DFT results

Formula	Space group	Case	Functional	Remark	Result	expt.
C2N3Ru2Si3	R3m	at 16 GPa	r2SCAN+rVV10	-	density of states within about 0.2 eV of the Fermi level 0.356 states/eV per atom	-
S6Ta2V	P-31m	-	rev-vdW-DF2	-	calculated band gap 0.00 eV	-
Al5As4InP2	P3m1	-1.5% biaxial strain in the (0001) plane, other dimensions held	DFT (r2SCAN)	-	hole mass (harmonic mean over directions) 0.314 m_e; median energy of the optical transitions 4.953 eV; energy relative to the unstrained cell 6.370 meV/atom; mean in-plane stress, positive in tension -3.053 GPa	-
ordered K0.5Na0.5Zn0.5Cd0.5Sb0.5P0.5	P3m1	-	DFT (LDA)	doubtful: the gap is so narrow that the bands may be inverted	mean electron mass 0.06 m_e	-
FeLu4Zn3	P4/mmm	on the lattice of Sc4FeZn3	DFT-PBEsol	-	bulk modulus 129 GPa	-
Au6Sn5	C2/c	+0.75% biaxial strain in the (001) plane	DFT (r2SCAN)	-	calculated band gap 0.00 eV	-
B20 CrGe	P213	+0.75% uniaxial strain along [111]	rev-vdW-DF2	-	density of states within about 0.2 eV of the Fermi level 1.007 states/eV per atom; spin polarisation near the Fermi level 26.91 %; largest spin moment on one atom 0.776 μB	-
CdO2Sn	Pmm2	at 8 GPa	r2SCAN+D3(BJ)	-	mean electron mass 0.28 m_e	-
gray As	-	-	PET-OMat-S+D3(BJ) (machine-learned potential)	without LO-TO splitting	top optical phonon 249 cm-1	highest zone-centre phonon 257 cm⁻¹ (A7, A1g mode, approximate, Raman spectroscopy)
Al6MgSc	P4/mmm	-0.5% biaxial strain in the (001) plane	PET-OMAD-S (machine-learned potential)	-	energy relative to the unstrained cell 0.375 meV/atom; mean in-plane stress, positive in tension -0.706 GPa	-
Ti3Ga	Cmcm	-	DFT (LDA)	-	volume 15.2 Å³/atom	Ti3Ga (P63/mmc): volume 16.54 Å³/atom (diffraction)
F6HgKLiRb	P4/nmm	-	r2SCAN-L	doubtful: it includes the strain energy of another functional's geometry	energy relative to the F-43m order -0.906 meV/atom	-
AgCuFe2Li6	Cm	-	DFT (LDA)	-	calculated band gap 0.00 eV	-
Co3Ga6Ni2Rh	I4/mmm	-3% biaxial strain in the (110) plane	DFT (r2SCAN)	-	density of states within about 0.4 eV of the Fermi level 0.347 states/eV per atom; spin polarisation near the Fermi level 4.85 %; largest spin moment on one atom 1.123 μB; energy relative to the unstrained cell 12.51 meV/atom; mean in-plane stress, positive in tension -5.498 GPa	-
Ni8Zn	I4/mmm	-	DFT-PBEsol	-	elastic constant C13 177.7 GPa; elastic constant C33 294.5 GPa; elastic constant C44 137.4 GPa; largest spin moment on one atom 0.509 μB; Poisson's ratio (Hill average) 0.305; longitudinal speed of sound in a polycrystal 6.092 km/s	-
PdTe5	C2/m	-2% biaxial strain in the (001) plane	DFT (r2SCAN)	-	reflectance at 589 nm 65.47 %; refractive index at 589 nm 3.278; extinction coefficient at 589 nm 4.435; refractive index at 193 nm 1.557; extinction coefficient at 193 nm 1.444	-
Fe8NiPt3	P2/m	-	DFT-PBEsol	-	density 12.26 g/cm³; mean distance to the nearest neighbour 2.544 Å; lattice constant a 5.172 Å; lattice constant b 3.660 Å; lattice constant c 8.219 Å; β of the conventional cell 108.3 °	-
O3Os	P6/mmm	-	HISS	-	calculated band gap 0.00 eV	-
Mo3ReSe4Te4	Pm	-0.5% uniaxial strain along [010]	r2SCAN+rVV10	-	lattice constant a 5.981 Å; lattice constant b 3.366 Å; lattice constant c 13.70 Å; density 7.830 g/cm³; mean distance to the nearest neighbour 2.590 Å; shortest distance from Te to its first shell of neighbours 2.704 Å	-
Mg2BeZn2Te5	I-4m2	-0.8% uniaxial strain along [110]	MS2	doubtful: the result may owe much to the strain of another method's geometry	calculated band gap 2.21 eV	-
AgGaNi4	Cmmm	-	DFT (r2SCAN)	-	energy of formation 0.04 eV/atom	-
Cu2GeS4Zn	Ama2	-2% biaxial strain in the (001) plane	DFT (r2SCAN)	-	volume 18.2 Å³/atom	-
N2O3VZr4	R-3m	-	DFT (r2SCAN)	doubtful	spin polarisation near the Fermi level -8.29 %	-
CsY2TlTe4	P-6m2	+2.4% biaxial strain in the (0001) plane	hybrid DFT (HSE06)	-	strain normal to the (0001) plane -1.647 %	-